Simulation summary

| compound | space group | system | method | remark | result | lab value |
|---|---|---|---|---|---|---|
| ordered Cd0.5Zn0.5PS3 | No. 146 | - | HSE06 | - | calculated least direct gap 3.51 eV | - |
| intermetallic Lu2Ni2Sn | No. 71 | - | r²SCAN | - | density 10.43 g/cm³; energy above competing phases 20 meV/atom; cohesive energy 4.83 eV/atom; states at Fermi level 0.63 per eV per atom | - |
| intermetallic NaAu4Hg2 | No. 166 | - | GGA-PBE | - | volume 22.2 Å³ per atom | - |
| RbHg2AsBr2 | No. 115 | - | r²SCAN | or more | hole mass in the heaviest direction 50 mₑ | - |
| Tl2PbI4 | Cmmm | - | G0W0@r2SCAN (with r2SCAN's spin-orbit coupling added) | - | calculated least direct gap by G0W0 with spin-orbit coupling 2.60 eV; calculated excess of the least direct gap over the band gap by G0W0 with spin-orbit coupling 0.00 eV | - |
| SrHI | P4/nmm | - | HSE06 | - | calculated band gap 4.31 eV | - |
| GaGeTe3 | No. 148 | - | r2SCAN+rVV10 | - | density 5.90 g/cm³; energy above competing phases 64 meV/atom; cohesive energy 3.08 eV/atom | - |
| YScS2I2 | No. 25 | - | the Bethe-Salpeter equation (on r2SCAN's bands) | - | binding energy of the lowest singlet exciton by the Bethe-Salpeter equation 0.310 eV; height of the first bright exciton above the lowest singlet 0.000 meV; total oscillator strength of the first bright exciton 0.17 per nm³; best-polarised oscillator strength of the first bright exciton 0.5 per nm³; height of the lowest singlet exciton above the lowest triplet 39.3 meV | - |
| cobalt phosphide (CoP2) | No. 14 | - | HSE06 | - | calculated band gap 0.77 eV | band gap = 0.34 eV (powder, temperature dependence of resistivity) |
| KNaHF | No. 160 | - | r2SCAN+rVV10 | - | density 2.12 g/cm³; energy above competing phases 48 meV/atom; cohesive energy 2.92 eV/atom | - |
| intermetallic AuZn5 | No. 189 | - | r²SCAN | - | formation energy -0.12 eV per atom | - |
| ZnSe2O4 | C2 | - | r2SCAN+rVV10 | - | formation energy -0.90 eV per atom | - |
| rubidium aluminum arsenide (RbAlAs2) | No. 136 | - | r2SCAN+rVV10 | - | calculated least direct gap 1.60 eV | - |
| sodium lithium palladium phosphide (NaLiPdP2) | No. 63 | - | r2SCAN+rVV10 | - | density 3.61 g/cm³; cohesive energy 3.42 eV/atom | - |
| strontium nickel germanide (SrNi2Ge2) | No. 139 | wavelength: 532, thickness: 10 | GGA-PBEsol | - | chroma C* 5; share of sunlight that a flat surface absorbs 44 %; transmittance of daylight through a film 10 nm thick 37 %; width of the hyperbolic range of photon energy 0.00 eV; contrast of the reflectance between polarisations at 532 nm 0 points | - |
| scandium boride (Sc2B) | No. 166 | - | GGA-PBEsol | - | volume 18.3 Å³ per atom | - |